Calculated properties

Task: estimate the r2SCAN result for Ba3Rh4Zn4 (space group I-43m).
Answer: density 7.35 g/cm³, energy above competing phases -26 meV/atom, cohesive energy 3.47 eV/atom and states at Fermi level 0.07 per eV per atom

Q: What does r²SCAN+rVV10 give for Ni3Sn-type Ti3In?
A: The volume is 17.8 Å³ per atom.

Q: What does r2SCAN give for Mo2CuP (space group C2/m)?
A: The net moment is 0.00 μB per atom.

Task: estimate the r2SCAN result for RbPt2S3 (space group R-3m).
Answer: bulk modulus 36 GPa

Task: estimate the r2SCAN result for GaSe (space group Pnnm).
Answer: energy of formation -0.59 eV per atom
In experiments on GaSe (phase not stated), the formation enthalpy is -35 kcal/mol (298 K, combustion calorimetry).

Q: What does HSE06 give for SrNb2O6 (space group P21/c)?
A: The calculated least direct gap is 4.54 eV and the calculated band gap with spin-orbit coupling is 4.53 eV.
When it is measured, the band gap is 4.18 eV (powder, UV-vis diffuse reflectance absorption edge).

Q: What does PBEsol give for the (211) face of Hf4NiGa (space group P4/mcc) (no spin)?
A: The surface energy is 1.99 J/m².

Q: What does r²SCAN+U give for the (010) face of monoclinic MnGeO3?
A: The surface energy is 0.80 J/m².

Task: estimate the r²SCAN+rVV10 result for Cu7Au (space group Fm-3m).
Answer: volume 12.2 Å³ per atom

Task: estimate the a hybrid's calculation of manganese's light (HSE06 ΔSCF on r²SCAN+U's structure, scaled to measurement) result for ordered Cd0.25Zn0.75S (space group P-43m) (ion: Mn2+, site: Zn).
Answer: energy of Mn²⁺'s emission 2.169 eV

Task: estimate the r2SCAN result for KAu4Sn6 (space group Fddd).
Answer: volume 24.7 Å³ per atom
As measured, it has a volume of 23.98 Å³/atom (293 K, diffraction).

Task: estimate the r2SCAN result for a neutral O vacancy in AlRu2O6 (space group P42/mnm) (O-rich).
Answer: defect formation energy 3.26 eV

Q: What does HSEsol give for Hf15VO32 (space group Cm) (remark: the magnetic order is undecided)?
A: The largest atomic moment is 0.82 μB and the magnetisation is 0.03 T.

Task: estimate the r2SCAN result for KLi16Tl15Zn16S32 (space group P1).
Answer: volume 20.7 Å³ per atom

Q: What does r²SCAN+rVV10 give for Li4BaMg2 (space group I4/mmm) (remark: the magnetic order is undecided)?
A: The net moment is 0.07 μB per atom.

Q: What does r2SCAN give for BaLaPd2Sb2 (space group P-3m1)?
A: The bulk modulus is 68 GPa.